Computed values

CdMg₄O₅ [Immm], at a pressure of 4 GPa; DFT-PBEsol; lattice constant a: 3.015 Å; lattice constant b: 4.324 Å; lattice constant c: 15.27 Å; density: 4.834 g/cm³; mean distance to the nearest neighbour: 2.086 Å; shortest distance from Mg to its first shell of neighbours: 2.043 Å
Ag₃Se₂ [P4̄2₁m]; PET-OMat-S (machine-learned potential); lowest optical phonon at the zone centre (negative if imaginary): 36.19 cm⁻¹
CaGe [Cmcm]; DFT-PBE; density of states within about 0.2 eV of the Fermi level: 0.435 states/eV per atom; mean Fermi velocity: 4.240 10⁵ m/s
In₂SnTe₄, 2D sheet; revPBE; work function: 4.86 eV
CuNaO [I4/mmm], -1% biaxial strain parallel to (001); DFT (LDA); computed smallest direct gap: 1.543 eV
BaSrNb2O6 [P4/mmm]; DFT-PBE; formation energy: -2.86 eV/atom
GeSi₃O₈ [Pmm2]; DFT-PBEsol; formation energy: -2.50 eV/atom
HfGe₂SiO₈ [Cmm2]; DFT-PBEsol; lowest optical phonon at the zone centre (negative if imaginary): 75.98 cm⁻¹
hafnium(IV) silicate [P4̄m2]; HSE06@PBE; computed smallest direct gap: 3.899 eV
Bi2O2Te [R3m]; MACE-MPA-0 (machine-learned potential) (remark: doubtful: it includes the strain energy of another functional's geometry); formation energy: -0.77 eV/atom
GaLuO3 [C2/m]; DFT-PBE; formation energy: -2.78 eV/atom
La2ScGaO6 [P4/mmm]; DFT-r2SCAN (remark: doubtful); hole mass (harmonic mean over directions): 0.812 m_e
Ga2S3 [Imm2], at 6 GPa; GW (G0W0@PBE); computed smallest direct gap: 2.613 eV [experimental value: Ga2S3 (Cc) at ambient pressure: band gap 3.2 eV]
Al2PSb [R3m]; RPBE; volume: 25.8 Å³/atom
sodium metathioantimonite [R3̄m]; HSE06@PBE; computed band gap: 1.57 eV [experimental value: NaSbS2 (C2/c): optical gap 1.73 eV (at room temperature, by diffuse reflectance, on a powder)]
Hf2NbO6 [P-3m1], +3% biaxial strain in the (0001) plane; LAK (remark: doubtful: the average over energy may be far from the value at the Fermi level itself, and can even change the other way); density of states within about 0.2 eV of the Fermi level: 0.728 states/eV per atom
VTiO₄ [Pc], +3% biaxial strain in (010), no Poisson relaxation; DFT-PBEsol; density of states within about 0.4 eV of the Fermi level: 0.336 states/eV per atom; largest spin moment on one atom: 0.962 μB; mean in-plane stress, positive in tension: 11.69 GPa
Co₃Mn [R3̄m], -1.5% biaxial strain parallel to (0001); DFT-PBEsol; volume: 10.8 Å³/atom
Sn₄SiGe₃ [P3m1], +1.5% biaxial strain parallel to (0001); PET-MAD-S 1.6 (machine-learned potential); energy relative to the unstrained cell: 4.154 meV/atom; mean in-plane stress, positive in tension: 1.531 GPa
pyrargyrite Ag3SbS3 [R3c], -0.8% biaxial strain in the (0001) plane; DFT-PBEsol; strain normal to the (0001) plane: 1.403 %
RhRu [Pm3̄m]; SevenNet-0 (machine-learned potential); energy relative to the P2/m structure: 87.37 meV/atom
CsCl-type AlPd; DFT-PBE; volume: 14.7 Å³/atom
Al₂InPAs₂ [I4̄m2], at a pressure of 0.5 GPa; GLLB-SC; computed smallest direct gap: 2.292 eV
Bi₂Rb₃K₃ [P6̄m2]; PBE+D3(BJ) (remark: doubtful: it includes the strain energy of another functional's geometry); formation energy: -0.36 eV/atom